| crystal | space group | system | theory | remark | result | expt. |
|---|---|---|---|---|---|---|
| PbGe2SiO8 | No. 65 | - | DFT (PBEsol) | - | orientationally averaged effective hole mass (harmonic average) 1.482 m0; G_VRH 107.7 GPa; aggregate Young's modulus Y (VRH) 275.8 GPa; ν_H 0.280; polycrystalline longitudinal sound velocity 7.104 km/s | - |
| RuCoAl2 | P21 | +3% biaxial strain in the (100) plane, other dimensions held | PET-OMAD-S (machine-learned potential) | - | elastic strain energy 27.89 meV atom⁻¹; mean biaxial stress (tension positive) 10.82 GPa | - |
| vacancy-ordered double perovskite Cs2WCl6 | No. 225 | - | r2SCAN meta-GGA | - | density ρ 4.034 g/cm³; mean distance to the closest neighbouring atom 2.661 Å; lattice parameter a 10.29 Å; average distance from the W site to its 6 nearest neighbors 2.380 Å | a = 10.326 Å (synchrotron powder X-ray diffraction) |
| PbTi2SnSe6 | P4/mmm | - | DFT (PBE) | - | formation enthalpy -0.54 eV atom⁻¹ | - |
| ordered CdSe0.5Te0.5 | No. 166 | - | DFT-LDA | - | volume 24.2 Å³ per atom | - |
| MnP-type NiGe | - | - | AM05 | - | N(E) within ~0.2 eV of E_F 0.277 states/eV per atom | - |
| AlBN2 | P3m1 | +3% biaxial strain in the (0001) plane | PW91 | - | volume 8.8 Å³ per atom | - |
| Na3TaNb2O9 | No. 164 | external pressure of 5 GPa | HSE06@PBE | - | computed smallest direct gap 3.926 eV | - |
| BaF2 | No. 62 | keeping the PbF2 lattice | GLLB-SC | - | computed smallest direct gap 12.13 eV | unstrained BaF2 (fluorite, Fm-3m): smallest direct gap = 11.0 eV (single crystal, Γ15-Γ1 interband transition, above exciton peak, reflection spectra) |
| C15 CaPt2 | - | - | r2SCAN meta-GGA | - | volume 18.7 Å³ per atom | - |
| AuBe5-type ZrNi5 | - | (111) biaxial strain, ε = +1.2% | DFT (PBE) | doubtful | magnetic moment per atom 0.10 μB/atom | - |
| WTeO6 | P21 | - | r2SCAN meta-GGA | - | computed smallest direct gap 2.177 eV | - |
| TiSi3O8 | No. 12 | - | MACE-MPA-0 (machine-learned potential) | - | volume 8.6 Å³ per atom | - |
| rock-salt CsCl | Fm-3m | - | DFT-LDA | - | volume 38.2 Å³ per atom | volume = 43.24 Å³/atom (diffraction) |
| MnBi | No. 194 | without spin polarization | DFT (PBEsol) | - | N(E) within ~0.4 eV of E_F 1.255 states/eV per atom | - |
| GeSiN2O | No. 8 | ε_biax = +3% in the (001) plane, all other strains zero | PET-OMat-S (machine-learned potential) | - | elastic strain energy 21.13 meV atom⁻¹; mean biaxial stress (tension positive) 8.690 GPa | - |
| CuZnS2 | No. 156 | (0001) biaxial strain, ε = +3% | DFT (PBEsol) | - | ε_⊥ (normal to the (0001) plane) -2.062 % | - |
| Bi2Sb4SeTe8 | No. 8 | - | SevenNet-l3i5+D3(BJ) (machine-learned potential) | - | formation enthalpy -0.19 eV atom⁻¹ | - |
| GeTe | P63/mmc | - | DFT (PBE) | - | total energy with respect to the NaCl-type structure 51.94 meV atom⁻¹ | - |
| PbSiGe2 | No. 156 | - | DFT (PBE) | - | volume 27.6 Å³ per atom | - |
| TiN | - | - | DFT (PBEsol) | - | elastic stiffness c44 171.3 GPa | C44 = 170 GPa (cubic) |
| Ga2NI | No. 187 | - | rVV10 | - | N(E) within ~0.2 eV of E_F 0.184 states/eV per atom | - |
| PdBi | No. 194 | - | LDA (VWN) | - | computed E_g 0.00 eV | PdBi (orthorhombic, Cmc21): band gap = 0 eV (a metal, no gap) |
| Hg2Zn2SeSTe2 | P3m1 | +3% uniaxial strain along [0001] | DFT (PBEsol) | - | lattice parameter a 4.233 Å; lattice constant c 14.37 Å; density ρ 6.689 g/cm³; mean distance to the closest neighbouring atom 2.516 Å; minimum distance from Se to its nearest neighbors 2.461 Å; longest Se–neighbour distance in the first coordination sphere 2.672 Å | - |
| Si5C3 | No. 215 | ε_biax = +3% in the (001) plane, all other strains zero | non-SCC DFTB (tight binding) | - | elastic strain energy 18.71 meV atom⁻¹; mean biaxial stress (tension positive) 6.897 GPa | - |
| ordered Hf0.5Zr0.5O2 | No. 115 | uniaxial strain ε = +3% along [001] | WC | - | electron band mass 0.95 m0 | - |
| NbWTe4 | - | sheet, ε_biax = +3% in plane | DFT (PBE) | - | mean distance to the closest neighbouring atom 2.771 Å; thickness d from the bottommost to the topmost atom 3.710 Å; minimum distance from Nb to its nearest neighbors 2.809 Å; longest Nb–neighbour distance in the first coordination sphere 2.853 Å | - |
| FeCoPdCu | No. 47 | - | LAK | - | magnetic moment per atom 1.34 μB/atom | - |
| MgCuO2 | No. 187 | (0001) biaxial strain, ε = +2% | DFT-LDA | - | volume 10.8 Å³ per atom | - |
| 24R-SiC | No. 160 | (0001) biaxial strain, ε = -1.5% | DFT (PBEsol) | - | elastic strain energy 9.025 meV atom⁻¹; mean biaxial stress (tension positive) -9.497 GPa | - |
| ZrMoGeSi3 | No. 38 | uniaxial strain ε = -1.5% along [100] | DFT (PBEsol) | - | longest Mo–neighbour distance in the first coordination sphere 2.755 Å; avg. transverse strain ε_T 0.266 % | - |
| bcc Ta | - | - | MACE-MPA-0 (machine-learned potential) | - | G_VRH 34.27 GPa; aggregate Young's modulus Y (VRH) 97.33 GPa; elastic stiffness c11 240.6 GPa; elastic stiffness c12 184.0 GPa; elastic stiffness c44 38.95 GPa; ν_H 0.420 | shear modulus = 68.9 GPa (fiber), Young's modulus = 186.33 GPa (0.08 mm wire), C11 = 264 GPa (bcc, single crystal), C12 = 161 GPa (bcc, single crystal, 298 K), C44 = 82.6 GPa (cubic, single crystal, 298 K), Poisson's ratio = 0.35 (annealed) |